DFT-LDA run on rhombohedral ordered InSe0.5S0.5 [R3m] (remark: doubtful: it includes the strain energy of another functional's geometry) finished: energy of formation = -0.55 eV per atom
MS2 run on monoclinic lanthanum aluminum oxide [C2/m] (remark: doubtful: it includes the strain energy of another functional's geometry) finished: energy of formation = -3.35 eV per atom [measured: LaAlO3 (perovskite, R-3c): formation enthalpy = -1801.6 kJ/mol (298 K)]
SCAN run on orthorhombic yttrium scandium aluminum nitride (YScAl2N4) [Pmm2] (remark: doubtful: it includes the strain energy of another functional's geometry) finished: energy of formation = -1.57 eV per atom
PBE+D3 run on chalcopyrite copper indium disulfide (remark: doubtful: it includes the strain energy of another functional's geometry) finished: energy of formation = -0.58 eV per atom [measured: formation enthalpy = -0.574 eV per atom (give or take 0.034, from 902 to 1,110 K, by Knudsen-cell mass spectrometry)]